Computed values

At the DFT-r2SCAN level, rutile TiO2 (P42/mnm) shows a formation energy from the elements of -3.3 eV atom⁻¹. In experiments on it, the formation enthalpy is -912 kJ/mol (rutile, 298 K).

According to DFT-PBE, InGaAsSb (11-20) (R3m, rhombohedral) (d_slab = 4.4 Å) has a γ_surf of 0.4 J m⁻².

According to DFT-PBEsol, SrCaSi (Pnma) has an atomic volume of 29 Å³/atom. When it is measured, the volume is 30.63 Å³/atom (diffraction).

At the MACE-MPA-0 (machine-learned potential) level, Ge_Al in ordered Ga0.75Al0.25As (Amm2, orthorhombic) (1/4 substitution) shows a ΔE_sub of 1.3 eV.

According to DFT-PBE, strontium dibromide (Pnma, orthorhombic) has a calculated bandgap energy of 4.4 eV.

According to revPBE, P_C (next to 3 Hf and 1 Si) in HfSiC2 (R3m, rhombohedral) (+2.25% biaxial strain in the (0001) plane (indexed on the ordered cell), 7.14% P doping) (remark: doubtful: the moment doesn't fit the electron count, so bands are partly filled on this k-mesh) has a cell spin magnetic moment of 0.889 Bohr magnetons and a maximum spin magnetic moment on a single atom of 0.047 Bohr magnetons.

At the DFT-r2SCAN level, P_i[0] in ordered Ta0.5Nb0.5P (Imm2, orthorhombic) (32-atom supercell, referenced to the pure elements) shows an E_f of 3.7 eV.

At the DFT-PBEsol level, ordered PtGe0.25Si0.75 (Pm, monoclinic) shows a formation energy from the elements of -0.7 eV atom⁻¹.

According to DFT-PBEsol, Si5C3 (P-43m) has an atomic volume of 12 Å³/atom.

At the DFT-PBEsol level, GaAlS3 (010) (C2/m, monoclinic) (d_slab = 7.2 Å) shows a CBM depth below vacuum of 4.3 eV.

At the DFT (LDA) level, Br_Se in a sheet of TaWS3Se (Br doping level: 16.7%) (remark: doubtful) shows a work function of 5.7 eV.

At the DFT-r2SCAN level, K2AgBi (Cmcm) shows a hole effective mass (harmonic mean over directions) of 1.358 m₀.

At the WC level, chalcopyrite BeSiAs2 (110) (d_slab = 3.8 Å) shows an ionisation energy of 5.6 eV.

According to DFT-PBEsol, Rb_i[0] in rubidium auride (Pm-3m, cubic) (32 atoms per supercell) has a maximum host-atom displacement of 2.735 Å.

At the DFT-PBE level, As2SbTe3 (P3m1, trigonal) shows a cell parameter a of 4.158 Å and a c of 23.48 Å.

At the MACE-MPA-0 (machine-learned potential) level, ordered Ga0.75Al0.25N (010) (Cm, monoclinic) (d_slab = 7.9 Å) shows a γ_surf of 1.7 J m⁻².